Crystal; Space group; System; measured; Method; Result
orthorhombic bismuth chromite; -; -; "BiCrO3 (C2/c): saturation moment per atom = 0.01 μB (in a saturating field, approximate weak net moment of antiferromagnet, below 120 K); BiCrO3 (monoclinic distorted perovskite, C2/c): ordered moment = 2.55 μB (powder, for Cr, neutron diffraction)"; r²SCAN+U+rVV10; "maximum local moment m_max 2.40 μB; μ_0M_s 0.00 T; energy advantage of parallel spin alignment over the best alternative arrangement -33 meV per magnetic atom"
Ti4GaN2; No. 194; (20-23) surface plane; -; r2SCAN; surface energy per unit area 2.04 J/m2
TiAu3; Pmmn; -; -; r2SCAN; "crystallographic density Dx 15.65 g cm⁻³; decomposition energy ΔEd (compound minus competing phases) 17 meV atom⁻¹; cohesive energy 4.10 eV/atom; N(EF) 0.33 per eV per atom"
CuC6O2NH4; No. 43; -; -; r²SCAN+rVV10; "hole polaron level above the VBM 1.23 eV; STH binding energy 0.652 eV"
GdTh5; Cmmm; (131) surface; -; r2SCAN; work function Φ 3.57 eV
Ba3CuAu2; No. 62; (001) surface plane; -; r²SCAN+rVV10; work function Φ 2.66 eV
AlTi2O5; No. 63; -; -; HSE06; net magnetization 0.00 Bohr magnetons per atom
hexagonal Sb2Te; -; (01-11) surface plane; -; r²SCAN+D4; work function Φ 4.25 eV
Sr3Ga2Si2; No. 71; -; -; r2SCAN; net magnetization 0.00 Bohr magnetons per atom
RuIr4; No. 87; -; -; r2SCAN; ΔHf -0.03 eV/atom
rutile zinc(II) fluoride; -; -; formation enthalpy = -179 kcal/mol, or -2.59 eV/atom; r²SCAN+rVV10; ΔHf -2.62 eV/atom
Pt3SnBi5; No. 157; -; -; PBEsol; net magnetization 0.00 Bohr magnetons per atom